Simulation summary

TiSSe [P-3m1], keeping the MoSSe lattice by PBE+D3(BJ) -> calculated energy band gap 0.00 eV
14H-SiC [P3m1] by vdW-DF-cx -> calculated energy band gap 1.78 eV; vs measured: SiC (6H, P63mc): band gap 3.0 eV (indirect)
beta-Ga2O3 [C2/m], biaxially strained by +1.5% in the (001) plane by GLLB-SC -> calculated energy band gap 4.27 eV; vs measured: unstrained Ga2O3 (C2/m): band gap 4.9 eV (bulk)
orthorhombic tridymite (SiO2) [C2221], biaxially strained by -1% in the (001) plane by DFT (PBEsol) -> calculated energy band gap 5.42 eV; vs measured: unstrained SiO2 (amorphous, fused silica): band gap 9.0 eV (298 K)
ZrMoS4 [P2/m] by hybrid DFT (HSE06) -> calculated energy band gap 0.00 eV
ZrO2 [Pca21] by DFT-LDA -> calculated energy band gap 3.80 eV; vs measured: ZrO2 (phase not stated): band gap 5.8 eV (gate oxide)
Sb2O2BrI [P4mm] by GW (G0W0@PBEsol) -> calculated energy band gap 1.94 eV
InGaSSe [P-6m2] by HSE06@PBE -> calculated energy band gap 1.29 eV
CdHgSSe [P3m1] by PBE0 -> calculated energy band gap 1.13 eV
Zr2TaTiSe8, sheet by DFT (PBE) -> calculated energy band gap 0.00 eV
MnTiO3-II, biaxially strained by -1.5% in the (0001) plane by mBJ -> calculated energy band gap 1.61 eV
GaTaAs2Cl2 [Pm], at p = 1 GPa by PBE+D3(BJ) -> calculated energy band gap 0.19 eV
MgZnZr2O6 [Cm] by HSE06@PBE -> calculated energy band gap 4.83 eV
NaCuAs [P63/mmc] by WC -> calculated energy band gap 0.00 eV
ScPb2SbO6 [P4/mmm], -1% uniaxial strain parallel to [110] by SCAN -> calculated energy band gap 2.53 eV
GeSi2N4 [Pm], +1.6% strain along the [001] axis, no transverse cell relaxation by HSE06@PBE -> calculated energy band gap 5.07 eV
ZrSiO4 [P63mc] by HSE06@PBE -> calculated energy band gap 6.49 eV; vs measured: ZrSiO4 (I41/amd): band gap 7.1 eV (estimate from synchrotron-excited luminescence spectra)
CoCu3 [R-3m], -4.5% biaxial strain in the (11-20) plane by LAK -> calculated energy band gap 0.00 eV
ordered SnS1.75Se0.25 [Pm] by DFT-LDA -> calculated energy band gap 0.67 eV
CuPt-ordered GaP0.5As0.5, biaxially strained by +2.25% in the (0001) plane, cell otherwise fixed by HSE06@PBE -> calculated energy band gap 1.08 eV; vs measured: unstrained GaP0.5As0.5 (alloy, F-43m): band gap 2.0 eV (300 K)
ordered NbSe0.25Te1.75 [Pm] by rev-vdW-DF2 -> calculated energy band gap 0.00 eV
Li2SiO3 [Cmc21] by GW (G0W0@PBE) -> calculated energy band gap 8.23 eV
Na2GeO3 [Cmc21], at p = 20 GPa by DFT (PBEsol) -> calculated energy band gap 2.64 eV
Fe2PtPd [Pmmm] by WC -> calculated energy band gap 0.00 eV
TiSi3O8 [P-4m2], -1% uniaxial strain parallel to [001] by DFT (PBEsol) -> calculated energy band gap 4.28 eV
SbAlO3 [P4mm], keeping the SbFeO3 lattice by rev-vdW-DF2 -> calculated energy band gap 1.13 eV
FeSb [Cmcm], biaxially strained by -2.4% in the (001) plane, cell otherwise fixed by DFT-LDA -> calculated energy band gap 0.00 eV
ZnGeN2 [R-3m], biaxially strained by +0.5% in the (10-10) plane by DFT (PBEsol) -> calculated energy band gap 0.69 eV; vs measured: unstrained ZnGeN2 (Pna21): band gap 3.2 eV
LiCl [Fm-3m], on the lattice of LiBr by PBE0@PBE -> calculated energy band gap 7.54 eV; vs measured: unstrained LiCl (rock-salt, Fm-3m): band gap 9.5 eV (approximate)
GeSc2SeTe3 [Imm2], -1.5% uniaxial strain along [001] by DFT (PBE) -> calculated energy band gap 0.15 eV
WZ GaAs by hybrid DFT (HSE06) -> calculated energy band gap 1.02 eV; vs measured: GaAs (phase not stated): band gap 1.42 eV (approximate, undoped)
TiSi [Cmmm], +2% uniaxial strain along [010] by DFT (r2SCAN) -> calculated energy band gap 0.00 eV; vs measured: unstrained TiSi (Pnma): band gap 0 eV (metallic, no gap)